LDA gives monoclinic Li2MnO3 (pressure: 3 GPa) a V/N of 8 Å3/atom. In experiments on Li2MnO3 (C2/m) at ambient pressure, the volume is 8.32 Å³/atom (diffraction).

PET-OMat-S (machine-learned potential) gives aluminum nitride (biaxially strained by +2.4% in the (11-20) plane) a V/N of 11 Å3/atom. In experiments on unstrained AlN (P63mc), the volume is 10.43 Å³/atom (diffraction).

PET-MAD-S 1.6 (machine-learned potential) predicts that Al3P2As [P3m1, No. 156] has a V/N of 21 Å3/atom.

PBE gives Zr2HF [P-4m2] (at 6 GPa) a V/N of 14 Å3/atom.